DFT results

| compound | space group | case | method | remark | result | experiment |
|---|---|---|---|---|---|---|
| LaZrC₂ | R3̄m | - | SevenNet-l3i5 (machine-learned potential) | - | wavenumber of the lowest-lying optical phonon at the Brillouin zone centre (negative if imaginary) 123.7 cm^-1 | - |
| antifluorite Rb2O | Fm-3m | at 0.5 GPa | HSE | - | calculated energy gap 2.71 eV | - |
| Mn₂AgSnSe₄ | I4̄2m | - | GGA-PBEsol | - | calculated energy gap 0.00 eV | - |
| LiTiCoSn | F4̄3m | - | DD-r²SCANH | - | calculated energy gap 1.39 eV | - |
| Ag₂TlFeS₄ | I4̄ | - | r²SCAN | - | volumetric mass density 5.388 g cm⁻³; average nearest-neighbor distance 2.377 Å; lattice constant a 5.800 Å; unit-cell edge length c 11.07 Å; mean distance d_avg of the 4 nearest atoms from the Fe site 2.274 Å | - |
| CdI2 | - | sheet | GGA-PBEsol | - | calculated E_g (direct) 2.671 eV | - |
| Np₂Pt₂Tl | P4/mbm | - | LDA (VWN) | not the ground state | density of states N(E) averaged over approximately E_F ± 0.2 eV 3.506 states/eV per atom; DOS spin polarization near E_F 82.72 %; largest atomic spin magnetic moment 3.361 μ_B | - |
| Zr₃O₅ | C2/c | - | WC | doubtful: the average over energy may be far from the value at the Fermi level itself, and can even change the other way | density of states N(E) averaged over approximately E_F ± 0.4 eV 0.356 states/eV per atom | - |
| V₂PdAu | P4/mmm | - | GGA-PBEsol | - | elastic Debye temperature θ_D 397.1 K | - |
| PdTe | F4̄3m | - | WC | - | density of states N(E) averaged over approximately E_F ± 0.2 eV 0.822 states/eV per atom; mean Fermi velocity ⟨v_F⟩ 7.271 10⁵ m/s | - |
| Zn₄S₂SeTe | Aem2 | - | PET-OMAD-S (machine-learned potential) | - | formation enthalpy -0.65 eV/atom | - |
| Y₃AgPd₂Si₂Ge | Amm2 | - | GGA-PBEsol | - | density of states N(E) averaged over approximately E_F ± 0.2 eV 0.581 states/eV per atom | - |
| Sr₂Mn₄Si₃Ge | Amm2 | at 4 GPa | HSE | - | magnetic moment per atom 1.37 μ_B/atom | - |
| C₁₂H₈AgN₅O₃ | C2 | - | rVV10 | - | mean atomic volume 10.8 Å³ per atom | volume = 11.46 Å³/atom (293 K, diffraction) |
| La₂MnAlO₆ | P4/mmm | - | WC | doubtful: it includes the strain energy of another functional's geometry | formation enthalpy -3.00 eV/atom | - |
| cubic CaSiO₃ perovskite | - | -1.5% biaxial strain in the (001) plane | GGA-PBEsol | - | ΔE vs. the undeformed cell 5.460 meV/atom; direction-averaged in-plane stress σ_ip (positive for tension) -6.627 GPa | - |
| MgPd₂O₃ | C2/m | - | r²SCAN | - | mean distance d_avg of the 6 nearest atoms from the Pd site 2.314 Å | - |
| Rb₂KRuF₆ | Fm3̄m | - | r²SCAN | - | mean atomic volume 17.9 Å³ per atom | - |
| SrCuOF | P4/nmm | - | HSE | - | calculated energy gap 1.67 eV | - |
| MgV₂P₂O₁₀ | C2/m | -1% uniaxial strain along [010] | r²SCAN | - | mean atomic volume 11.5 Å³ per atom | - |
| spinel Li₂MoO₄ | - | - | GGA-PBEsol | - | incompressibility 71 GPa | - |
| KB₆ | Pm3̄m | - | N12 | - | calculated energy gap 0.00 eV | - |
| BaCoSe₂O₈ | R3̄ | spins parallel | B1WC | - | calculated energy gap 3.33 eV | - |
| Y₂ScAlO₆ | R3̄ | - | GGA-PBEsol | - | median photon energy of the optical transitions 8.495 eV | - |